According to r2SCAN+rVV10, Re₃Se₇Br₇ (P31c) has a volume of 27.1 Å³/atom. Measurements on Re3Se7Br7 (P31c) find a volume of 27.21 Å³/atom (diffraction).
At the r2SCAN+D4 level, TiSe5 (Cmcm) shows a barrier to sliding of 2.82 meV/Å² and a barrier to sliding, at the harder gap if there are two of 2.82 meV/Å².
According to r2SCAN+rVV10, Rb₁₀O₃Br₄ (I4/mmm) has a volume of 33.2 Å³/atom.
At the the study of adsorption in HSE06+D4 (starting from r2SCAN's structures) level, the (110) facet of face-centered cubic Al shows an adsorption energy of Cl by HSE06+D4 of -1.788 eV.
At the r2SCAN meta-GGA level, Zn₄SeS₃ (P4̄3m) shows an energy of formation of -0.94 eV/atom.
According to r2SCAN meta-GGA, ZnPtHf (Pnma) has a volume of 17.1 Å³/atom.
According to r2SCAN meta-GGA, interstitial N in RuSi2 (Cmce) has a binding energy of one added N atom of -2.11 eV, a volume that one added N atom takes up of 11.4 Å³ and a change of the cell's net moment with one N atom added of 1 μB.
At the RPBE level, the (110) facet of Zn₂AuAg (Fm3̄m) (remark: on (110), nearest to Zn) shows a barrier to splitting gaseous H2 in RPBE of 1.36 eV, a transition-state energy for splitting H2 in RPBE of 1.36 eV and an energy of H2's fragments side by side in RPBE of 0.87 eV.
According to r2SCAN+rVV10, the In self-interstitial in In₃AgP₂Te₂ (P4̄m2) (remark: may include the filling of a band, with the framework broken) has a binding energy of one added In atom of -1.72 eV.
At the r2SCAN meta-GGA level, In₂RhLa (Cmcm) shows a mean energy of a set of vacancies of 1.14 eV.
At the r2SCAN+rVV10 level, TmP₅ (P2₁/m) shows a bulk modulus of 75 GPa.
At the evGW0 level, Zn₂Ge₃O₈ (P4₃32) shows a calculated band gap of 5.58 eV.
At the r2SCAN+rVV10, without spin-orbit coupling, over all directions level, wurtz-stannite CdLi₂GeS₄ shows a mean electron mass of 0.30 m_e.
At the r2SCAN+rVV10 level, the (001) facet of AuN₅O₁₄ (P2₁/c) shows a surface energy of 0.21 J/m2.
At the r2SCAN+rVV10 level, the (001) facet of BiSe₂ (C2/m) (remark: from the mean of two unlike faces) shows a semilocal electron affinity of 4.07 eV and a semilocal ionisation energy of 4.88 eV.
At the r2SCAN meta-GGA level, the (131) facet of Pd₄Si (Cmmm) shows a surface energy of 1.51 J/m2.
According to HSE06 hybrid DFT, SnGa₂Te (I4̄2d) has a calculated band gap of 0.57 eV.
At the GW (G0W0 from r2SCAN) level, double perovskite TaInSr₂O₆ (start: r²SCAN) shows a calculated band gap of 6.48 eV. As measured, it has a band gap of 3.84 eV (powder, diffuse reflectance).
According to r2SCAN meta-GGA, MgAg₂SiTe₄ (I4̄2m) has an energy of formation of -0.33 eV/atom.
According to r2SCAN meta-GGA, MgZnSe2 (I-42d) has a bulk modulus of 57 GPa.
According to r2SCAN meta-GGA, Zr4MnCu (I422) has a net moment of 0.00 μB/atom.
At the r2SCAN+rVV10 level, Hg₈MnAs₇P₈ (Cm) shows a shear modulus of 11 GPa and a Young's modulus of 30 GPa.
According to AMSET (on r2SCAN's bands), InCdAsS (Pca2₁) (light: sun, lifetime: 1, gap: HSE06, bands: semilocal) has a mobility of electrons in the cell of 1224.2 cm²/(V s) and a mobility of holes in the cell of 43.6 cm²/(V s).
According to r2SCAN+rVV10, alpha-LaC₂ has a density of 5.32 g/cm³, an energy above competing phases of -17 meV/atom, a cohesive energy of 6.88 eV/atom and a states at Fermi level of 0.33 per eV per atom. As measured, it has a density of 5290 kg/m³ (CaC2 type).
According to r2SCAN meta-GGA, the (112̄0) facet of Mo₂TaTi₂ (R3̄m) has a work function of 4.46 eV.
According to r2SCANh, Ga₁₆Mg₈Si₈SbAs₃₁ (Cm) has a volume of 23.2 Å³/atom.
According to HSE06 with spin-orbit coupling, PaNaO₃ (Pm3̄m) has a linear coefficient of the conduction edge's spin splitting in HSE06 of 0.00 eV Å, a share of Rashba's pattern in the conduction edge's spins in HSE06 of 0.00 %, a valley splitting of the valence edge in HSE06 of 0.000 meV and an excess of the least direct gap over the band gap with spin-orbit coupling in HSE06 of 0.00 eV.
According to r2SCAN meta-GGA, Zn₃Pd₂Ca₃ (Cmcm) has an energy of formation of -0.54 eV/atom.
At the r2SCAN meta-GGA level, the (121) surface of Ti3PtC (Imma) shows a surface energy of 2.40 J/m2.
At the r2SCAN+rVV10 level, Re₂ScO₆ (P2₁/c) shows an energy of formation of -2.33 eV/atom.
According to HSE06 hybrid DFT, Zn3WN4 (Pmm2) has a calculated least direct gap of 2.27 eV and a density of 7.14 g/cm³.
At the r2SCAN+rVV10 level, the (10-12) surface of Mg4NiRh (P6222) (no spin) shows a work function of 3.85 eV.